DFT results

According to PBE+D3, monoclinic SnSi3O8 (space group P2) (remark: doubtful: it includes the strain energy of another functional's geometry) has an E_mix (ref. SnO2 and SiO2, both Pbcn) of 82.21 meV atom⁻¹. At the DFT (PBEsol) level, the (10-10) surface of CdZn2Se3 (space group P63mc) (10.6 Å film) shows a mean nearest-neighbour (NN) spacing of 2.443 Å, a film thickness measured between the outermost atomic centers of 9.163 Å and a shortest interatomic contact of 2.324 Å. At the DFT (PBE) level, trigonal Sr3ZrTiRuO9 (space group P3m1) shows a DOS near E_F (about ±0.4 eV) of 0.198 states/eV per atom, a spin polarization around the Fermi energy of -63.92 % and a max. atomic spin moment m_s of 1.385 μ_B. At the DFT (PBEsol) level, monoclinic InGaTe2 (space group Pm) shows a lattice parameter along the a axis of 7.307 Å, a unit-cell parameter b of 4.306 Å and a unit-cell edge length c of 10.24 Å. According to rev-vdW-DF2, a two-dimensional (2D) nanosheet of monoclinic Ge4SSeTe2 (space group Pm) (1 ML) has an energy of cleavage of 0.50 J/m^2. According to DFT (PBEsol), a sheet of W2Mo2Te3Se5 has a DOS near E_F (about ±0.4 eV) of 0.246 states/eV per atom and a mixing enthalpy ΔH_mix with respect to WMoTe4 and WMoSe4 in the same 2D structure of -26.48 meV atom⁻¹. According to DFT (PBEsol), monoclinic HfTiSn2S8 (space group C2/m) has an E_f of -0.90 eV/atom. According to HSE06 hybrid DFT, the (11-20) surface of Al2NP (space group P3m1) (8.7 Å film) has a calculated band-gap energy of 1.97 eV. At the r2SCAN meta-GGA level, a two-dimensional (2D) nanosheet of monoclinic ZrMoSe2Te2 (space group Pm) (1 ML) (remark: doubtful: it includes the strain energy of another functional's geometry) shows an E_f of -0.71 eV/atom. According to revPBE, a slab cut parallel to the (11-20) plane of tantalum nitride (thickness ≈ 7 Å) has a work function φ of 4.34 eV. As measured, SrTiO3 (Pm-3m) has a volume of 11.91 Å³/atom (diffraction). At the r2SCAN meta-GGA level, cubic strontium titanate (space group Pm-3m) shows an average volume per atom of 12.0 Å³ per atom. At the DFT (PBEsol) level, a (010)-oriented monoclinic In3AlAs4 surface (space group Cm) (10.5 Å slab) (remark: doubtful: it includes the strain energy of another functional's geometry) shows an E_surf of 0.59 J/m^2. At the DFT (PBEsol) level, monoclinic IrMoO5 (space group Pm) shows a DOS near E_F (about ±0.4 eV) of 0.311 states/eV per atom. At the DFT (PBEsol) level, an In atom occupying a Ge lattice site in a sheet of germanium disulfide (12.5% In substitution) shows a work function φ of 5.79 eV. At the DFT (PBE) level, trigonal AgSbSeTe (space group P3m1) ((0001) biaxial strain, ε_∥ = -2%) shows a lattice parameter along the a axis of 4.151 Å and a unit-cell edge length c of 7.093 Å. At the PBE+D3(BJ) level, a two-dimensional (2D) nanosheet of 2H-tantalum disulfide (3L) shows an energy of cleavage of 0.55 J/m^2.